Calculated properties

[hybrid DFT (HSE06)] MgTe (space group R3m), Bi substituting for Te (site 1 of 3), 1 in 21: lattice constant a = 4.599 Å, lattice constant c = 33.38 Å, mean distance from the doped site to its 4 nearest neighbours = 2.909 Å, change in volume per atom = 0.631 %
[DFT (r2SCAN)] CsCl-type CoSi (space group No. 221), point defect W_{Co}, sublattice concentration 1/16: lattice constant a = 2.783 Å, mean distance from the doped site to its 8 nearest neighbours = 2.471 Å, change in volume per atom = 2.113 %
[DFT (r2SCAN)] ordered In0.875Al0.125P0.5As0.5 (space group No. 8): lattice constant a = 7.288 Å, lattice constant b = 4.208 Å, lattice constant c = 27.61 Å
[DFT (r2SCAN)] YSc7N8 (space group No. 123), point defect C_{N} (site 3 of 5), doped with 6.25% carbon: lattice constant a = 3.229 Å, lattice constant c = 18.32 Å, mean distance from the doped site to its 6 nearest neighbours = 2.322 Å, change in volume per atom = 0.814 %
[r2SCAN+rVV10] ordered MoS0.75Te1.25 (space group No. 1), point defect Sb_{S} (site 1 of 3), sublattice concentration 1/6: lattice constant a = 3.436 Å, lattice constant b = 5.944 Å, lattice constant c = 13.60 Å, mean distance from the doped site to its 3 nearest neighbours = 2.741 Å, change in volume per atom = 0.139 %
[DFT (r2SCAN)] Ti3ZnN (space group No. 63), point defect Cu_{Zn}, doped with 25% copper: lattice constant a = 3.058 Å, lattice constant b = 10.61 Å, lattice constant c = 8.258 Å, mean distance from the doped site to its 8 nearest neighbours = 2.663 Å, change in volume per atom = -0.822 %
[hybrid DFT (HSE06)] BaPdCl4 (space group No. 60): lattice constant a = 6.968 Å, lattice constant b = 12.65 Å, lattice constant c = 7.651 Å [experiment: a = 6.867, b = 12.588, c = 7.502 Å (diffraction, on the paper's own axes)]
[DFT (r2SCAN)] FrNaS (space group No. 63): lattice constant a = 7.133 Å, lattice constant b = 8.537 Å, lattice constant c = 7.306 Å, density = 4.152 g/cm³, mean distance to the nearest neighbour = 2.907 Å, mean distance from Na to its 2 nearest neighbours = 2.621 Å
[DFT-PBEsol] BaYF5 (space group No. 15), point defect Eu_{Y}, sublattice concentration 1/4: lattice constant a = 4.402 Å, lattice constant b = 16.13 Å, lattice constant c = 5.855 Å, mean distance from the doped site to its 8 nearest neighbours = 2.315 Å, change in volume per atom = 0.966 %
[DFT (r2SCAN)] Sr3CuPtO6 (space group No. 15) (remark: not the ground state): lattice constant a = 9.346 Å, lattice constant b = 9.743 Å, lattice constant c = 6.687 Å [experiment: a = 9.34, c = 6.68 Å (monoclinically distorted K4CdCl6-type, single crystal x-ray diffraction, on the paper's own axes)]
[DFT (r2SCAN)] SrPb2Te3 (space group No. 12), point defect Bi_{Pb}, sublattice concentration 1/10: lattice constant a = 8.120 Å, lattice constant b = 13.98 Å, lattice constant c = 4.654 Å, mean distance from the doped site to its 6 nearest neighbours = 3.248 Å, change in volume per atom = 0.032 %
[DFT (r2SCAN)] Fe3B2 (space group No. 127): lattice constant a = 5.525 Å, lattice constant c = 2.896 Å
[DFT (r2SCAN)] ilmenite-type NiTiO3, point defect Ag_{Ni}, sublattice concentration 1/8 (remark: not the ground state): lattice constant a = 5.053 Å, lattice constant c = 13.85 Å, mean distance from the doped site to its 6 nearest neighbours = 2.227 Å, change in volume per atom = 2.044 %
[DFT (r2SCAN)] Ca2FeIrO6 (space group No. 12), point defect Sn_{Ir}, sublattice concentration 1/4 (remark: not the ground state; doubtful): lattice constant a = 9.427 Å, lattice constant b = 5.473 Å, lattice constant c = 5.498 Å, mean distance from the doped site to its 6 nearest neighbours = 2.040 Å, change in volume per atom = 1.353 %
[DFT (r2SCAN)] MgCu2 (space group P63/mmc), Ag substituting for Mg, 1 in 12: lattice constant a = 4.922 Å, lattice constant c = 7.994 Å, mean distance from the doped site to its 16 nearest neighbours = 2.899 Å, change in volume per atom = -0.407 %
[DFT (r2SCAN)] MgMn2Rh3 (space group No. 123), point defect Cd_{Mg}, sublattice concentration 1/4: lattice constant a = 3.040 Å, lattice constant c = 9.268 Å, mean distance from the doped site to its 14 nearest neighbours = 2.884 Å, change in volume per atom = 1.084 %
[DFT (r2SCAN)] TaAl (space group I41/amd), Ga substituting for Al, 1 in 18: lattice constant a = 3.926 Å, lattice constant c = 8.633 Å, mean distance from the doped site to its 12 nearest neighbours = 2.873 Å, change in volume per atom = -0.093 %
[DFT-PBEsol] MnFe2 (space group No. 69): lattice constant a = 2.760 Å, lattice constant b = 3.914 Å, lattice constant c = 11.90 Å, density = 8.610 g/cm³, mean distance to the nearest neighbour = 2.394 Å, shortest distance between two atoms = 2.394 Å
[DFT (r2SCAN)] Zn3Ga5 (space group No. 166), point defect Ag_{Zn}, sublattice concentration 1/12: lattice constant a = 6.238 Å, lattice constant c = 11.95 Å, mean distance from the doped site to its 6 nearest neighbours = 2.740 Å, change in volume per atom = 0.755 %
[DFT (r2SCAN)] GeTe (space group P4/m), Au substituting for Ge (5-fold site), 1 in 16: lattice constant a = 11.43 Å, lattice constant c = 3.984 Å, mean distance from the doped site to its 5 nearest neighbours = 3.093 Å, change in volume per atom = -0.132 %
[DFT (r2SCAN)] ZnWO4 (space group P2/c), Se substituting for O (2-fold site), 1 in 16: lattice constant a = 4.825 Å, lattice constant b = 7.236 Å, lattice constant c = 4.797 Å, mean distance from the doped site to its nearest neighbour = 2.357 Å, change in volume per atom = 26.90 %
[DFT (r2SCAN)] TaNb4Se2S2 (space group No. 12), point defect P_{S}, sublattice concentration 1/6: lattice constant a = 13.73 Å, lattice constant b = 3.391 Å, lattice constant c = 9.553 Å, mean distance from the doped site to its 6 nearest neighbours = 2.563 Å, change in volume per atom = 0.269 %
[DFT (r2SCAN)] Ti3NiGe2Si2 (space group No. 6), point defect Mo_{Ti} (6-fold site), sublattice concentration 1/12: lattice constant a = 4.910 Å, lattice constant b = 3.613 Å, lattice constant c = 6.818 Å, mean distance from the doped site to its 6 nearest neighbours = 2.545 Å, change in volume per atom = -0.593 %
[DFT (r2SCAN)] BaCuSi (space group No. 198), point defect Sr_{Ba}, sublattice concentration 1/8: lattice constant a = 6.597 Å, mean distance from the doped site to its 20 nearest neighbours = 3.683 Å, change in volume per atom = -0.942 %